Calculated properties

Within DFT (PBE), BaCu (P63/mmc) is found to have a cell volume per atom of 36.1 Å3/atom.
Within PET-OMAD-S (machine-learned potential), GaAlNAs (P3m1) is found to have a cell volume per atom of 16.5 Å3/atom.
MnP-type molybdenum monoarsenide was studied in PET-MAD-S 1.6 (machine-learned potential), where its cell volume per atom equals 16.4 Å3/atom.
Within r2SCAN meta-GGA, Pb3C2Ge (P3m1) is found to have a cell volume per atom of 22.9 Å3/atom.
Within PET-MAD-S 1.6 (machine-learned potential), ZnSn3Te4 (Pm-3m) is found to have a cell volume per atom of 30.3 Å3/atom.
Within PET-OMAD-S (machine-learned potential), monoclinic GeSi₂N₄ (P2₁/m) is found to have a cell volume per atom of 11.1 Å3/atom.
Experiment gives TiS3 (P21/m) a volume of 18.12 Å³/atom (293 K, diffraction). monoclinic titanium trisulfide (P2₁/m) was studied in PBE+D3(BJ), where its cell volume per atom equals 17.8 Å3/atom.
Within SevenNet-0 (machine-learned potential), orthorhombic ZnMgSiO₄ (Imma) is found to have a cell volume per atom of 9.9 Å3/atom.
Within WC, monoclinic ordered Mg₀.₂₅Zn₀.₅Cd₀.₂₅O (Pm) is found to have a cell volume per atom of 13.0 Å3/atom.
Within DFT (PBEsol), monoclinic Nb₃Hf₂CN₄ (Cm) is found to have a cell volume per atom of 11.0 Å3/atom.
orthorhombic titanium platinum silicide (TiPtSi) (Pnma) was studied in DFT (PBE), where its cell volume per atom equals 15.0 Å3/atom.
Within DFT-LDA, Ca6SiCO2 (Fm-3m) is found to have a cell volume per atom of 18.5 Å3/atom.